Calculated properties

When InN (P63mc) is measured, the Debye temperature is 674 K (300 K). According to r2SCAN, InN (space group F-43m) has a longitudinal speed of sound in a polycrystal of 5.570 km/s, a transverse speed of sound in a polycrystal of 2.824 km/s and an elastic Debye temperature of 376.9 K.
Experimentally, CdTe (F-43m) has a longitudinal speed of sound of 3.08 km/s, a transverse speed of sound of 1.7 km/s (zincblende, 300 K) and a Debye temperature of 161 K (calorimetric, low-temperature heat capacity). At the PBEsol level, cadmium telluride (CdTe) shows a longitudinal speed of sound in a polycrystal of 3.209 km/s, a transverse speed of sound in a polycrystal of 1.544 km/s and an elastic Debye temperature of 159.2 K.
According to GFN1-xTB (tight binding), CGe<sub>3</sub>Si<sub>4</sub> (space group P-43m) has a longitudinal speed of sound in a polycrystal of 6.661 km/s, a transverse speed of sound in a polycrystal of 3.578 km/s and an elastic Debye temperature of 442.0 K.
As measured, Ge (Fd-3m) has a longitudinal speed of sound of 5.18 km/s (293 K), a transverse speed of sound of 3.207 km/s (cubic, 0 K) and a Debye temperature of 373 K (calorimetric). According to PBEsol, germanium (Ge) has a longitudinal speed of sound in a polycrystal of 5.018 km/s, a transverse speed of sound in a polycrystal of 3.013 km/s and an elastic Debye temperature of 348.9 K.
Experimentally, CdSe (P63mc) has a longitudinal speed of sound of 3.68 km/s (polycrystal, 295 K, ultrasonic pulse-echo), a transverse speed of sound of 1.622 km/s (polycrystal, 295 K, ultrasonic pulse-echo) and a Debye temperature of 182 K. According to PET-MAD-S 1.6 (machine-learned potential), zinc-blende CdSe (space group F-43m) has a longitudinal speed of sound in a polycrystal of 3.520 km/s, a transverse speed of sound in a polycrystal of 1.661 km/s and an elastic Debye temperature of 181.4 K.
At the WC level, antiperovskite Ca3PbO (space group Pm-3m) (remark: doubtful) shows a longitudinal speed of sound in a polycrystal of 4.834 km/s, a transverse speed of sound in a polycrystal of 2.994 km/s and an elastic Debye temperature of 349.6 K.
At the PET-MAD-S 1.6 (machine-learned potential) level, Al<sub>3</sub>As<sub>3</sub>Ga<sub>2</sub>InP<sub>3</sub> (space group Cm) shows a longitudinal speed of sound in a polycrystal of 5.537 km/s, a transverse speed of sound in a polycrystal of 3.161 km/s and an elastic Debye temperature of 370.9 K.
At the LDA level, B1 calcium selenide shows a longitudinal speed of sound in a polycrystal of 5.197 km/s, a transverse speed of sound in a polycrystal of 3.114 km/s and an elastic Debye temperature of 352.6 K.
At the PBE level, CuLi<sub>3</sub> (space group Pm-3m) shows a longitudinal speed of sound in a polycrystal of 4.323 km/s, a transverse speed of sound in a polycrystal of 2.285 km/s and an elastic Debye temperature of 305.6 K.
Measurements on BaSnO3 (Pm-3m) find a longitudinal speed of sound of 6150 m/s (cubic perovskite), a transverse speed of sound of 3333 m/s (cubic perovskite) and a Debye temperature of 497 K (cubic, single crystal, calorimetric). At the r2SCAN level, perovskite barium stannate shows a longitudinal speed of sound in a polycrystal of 6.429 km/s, a transverse speed of sound in a polycrystal of 3.791 km/s and an elastic Debye temperature of 517.2 K.
Measurements on Mg2SnO4 (Fd-3m) find a longitudinal speed of sound of 6.83 km/s (spinel, polycrystal) and a transverse speed of sound of 3.91 km/s (spinel, polycrystal). According to r2SCAN, normal spinel magnesium orthostannate has a longitudinal speed of sound in a polycrystal of 7.275 km/s, a transverse speed of sound in a polycrystal of 3.883 km/s and an elastic Debye temperature of 577.2 K.
At the PET-MAD-S 1.6 (machine-learned potential) level, Si4Sn3Ge (space group Pm) shows a longitudinal speed of sound in a polycrystal of 4.923 km/s, a transverse speed of sound in a polycrystal of 2.756 km/s and an elastic Debye temperature of 309.0 K.
According to MACE-MPA-0 (machine-learned potential), ordered In<sub>0.4</sub>Al<sub>0.6</sub>As<sub>0.8</sub>P<sub>0.2</sub> (space group Imm2) has a longitudinal speed of sound in a polycrystal of 5.047 km/s, a transverse speed of sound in a polycrystal of 2.643 km/s and an elastic Debye temperature of 301.3 K.
At the MACE-MPA-0 (machine-learned potential) level, Ga6PN5 (space group P31m) shows a longitudinal speed of sound in a polycrystal of 6.136 km/s, a transverse speed of sound in a polycrystal of 3.567 km/s and an elastic Debye temperature of 501.4 K.
According to PBEsol, CdMg<sub>3</sub>Te<sub>6</sub>Zn<sub>2</sub> (space group P31m) has a longitudinal speed of sound in a polycrystal of 3.570 km/s, a transverse speed of sound in a polycrystal of 1.748 km/s and an elastic Debye temperature of 184.8 K.
According to MACE-MPA-0+D3(BJ) (machine-learned potential), In4GaSb2As3 (space group Cm) has a longitudinal speed of sound in a polycrystal of 3.740 km/s, a transverse speed of sound in a polycrystal of 1.894 km/s and an elastic Debye temperature of 204.1 K.
At the GFN1-xTB (tight binding) level, ordered CuI<sub>0.25</sub>Br<sub>0.75</sub> (space group P-43m) shows a longitudinal speed of sound in a polycrystal of 3.707 km/s, a transverse speed of sound in a polycrystal of 1.629 km/s and an elastic Debye temperature of 185.2 K.
According to PBEsol, Ag<sub>3</sub>Co (space group Pm-3m) has a longitudinal speed of sound in a polycrystal of 4.134 km/s, a transverse speed of sound in a polycrystal of 1.860 km/s and an elastic Debye temperature of 251.9 K.
At the PBEsol level, ordered Zr<sub>0.25</sub>Ti<sub>0.75</sub>Re<sub>2</sub> (space group P3m1) shows a longitudinal speed of sound in a polycrystal of 5.021 km/s, a transverse speed of sound in a polycrystal of 2.217 km/s and an elastic Debye temperature of 294.4 K.
At the GFN1-xTB (tight binding) level, ordered Al<sub>0.25</sub>Ga<sub>0.75</sub>As<sub>0.75</sub>Sb<sub>0.25</sub> (space group Pmm2) shows a longitudinal speed of sound in a polycrystal of 4.379 km/s, a transverse speed of sound in a polycrystal of 2.329 km/s and an elastic Debye temperature of 266.5 K.
Experiment gives InP (F-43m) a longitudinal speed of sound of 5.13 km/s (zincblende, 300 K), a transverse speed of sound of 3.1 km/s and a Debye temperature of 321 K (zincblende, 300 K). At the PBE level, indium phosphide (InP) shows a longitudinal speed of sound in a polycrystal of 4.712 km/s, a transverse speed of sound in a polycrystal of 2.620 km/s and an elastic Debye temperature of 291.6 K.
According to PET-OMat-S (machine-learned potential), GeSi<sub>9</sub>Sn<sub>2</sub> (space group Cm) has a longitudinal speed of sound in a polycrystal of 6.269 km/s, a transverse speed of sound in a polycrystal of 3.693 km/s and an elastic Debye temperature of 428.9 K.
At the PBEsol level, NaCl-type potassium hydride shows a longitudinal speed of sound in a polycrystal of 4.423 km/s, a transverse speed of sound in a polycrystal of 2.711 km/s and an elastic Debye temperature of 317.9 K.
When C (Fd-3m) is measured, the longitudinal speed of sound is 18000 m/s (diamond), the transverse speed of sound is 12.35 km/s (295 K, Voigt-Reuss-Hill average of measured elastic constants) and the Debye temperature is 1860 K (diamond). At the PBE level, cubic diamond (carbon) shows a longitudinal speed of sound in a polycrystal of 17.98 km/s, a transverse speed of sound in a polycrystal of 12.24 km/s and an elastic Debye temperature of 2222 K.